formula, symmetry, lab value, theory, remark, result
Hf6CdBi2, P-62m, -, GGA-PBEsol, without LO-TO splitting, top zone-centre optical mode 214 cm⁻¹
RuRh2In3, P4/mmm, -, r²SCAN, "doubtful: the average over energy may be far from the value at the Fermi level itself, and can even change the other way", electronic DOS in a window of about ±0.4 eV centered on the Fermi energy 0.410 states/eV per atom
Ti3GaC, Pm-3m, -, GGA-PBEsol, -, calculated bandgap 0.00 eV
Cd3Hg3Se5Te, C2/m, -, BLYP, doubtful: it includes the strain energy of another functional's geometry, ΔEf -0.27 eV atom⁻¹
calcium indium sulfide (CaIn2S4), I422, -, MACE-MPA-0 (machine-learned potential), -, ΔEf -0.92 eV atom⁻¹
Si4CSn3, R3m, -, LDA, -, calculated bandgap 0.00 eV
W4Ru3Al, Pmmm, -, r²SCAN, -, density ρ 14.74 g/cc; mean nearest-neighbour (NN) spacing 2.672 Å; lattice constant a 2.817 Å; unit-cell parameter b 4.624 Å; cell length c 9.216 Å; avg. 1NN shell distance (W site) 2.850 Å
LaNi4Ag, F-43m, -, HSE, -, calculated bandgap 0.00 eV
CaCuZnGe2, I-4m2, -, GGA-PBEsol, -, average volume per atom 17.6 Å^3/atom
SrAgAs, I41md, SrAgAs (P63/mmc): volume 24.55 Å³/atom (diffraction), r²SCAN, -, average volume per atom 25.5 Å^3/atom
BeHgGe2As4, Aem2, -, PET-OMAD-S (machine-learned potential), -, average volume per atom 22.2 Å^3/atom
CaPt2ZnSn, P4/nmm, -, PET-OMat-S (machine-learned potential), without LO-TO splitting, top zone-centre optical mode 203 cm⁻¹